compound; symmetry; system; lab value; theory; remark; result
NiLiF4; Cmmm, no. 65; -; -; PBE+U; -; computed band gap 2.2 eV
wurtzite InN; P63mc; -; volume 15.39 Å³/atom (diffraction); PW91; -; volume 16 Å³/atom
MnFe7; Cmmm; +1% biaxial strain in the (010) plane, other dimensions held; -; MEAM (force field); -; "energy relative to the unstrained cell 2.839 meV/atom; mean in-plane stress, positive in tension 3.753 GPa"
Au7Pd; Cmmm, no. 65; -; -; PET-OMAD-S (machine-learned potential); without LO-TO splitting; highest zone-center phonon 170 cm-1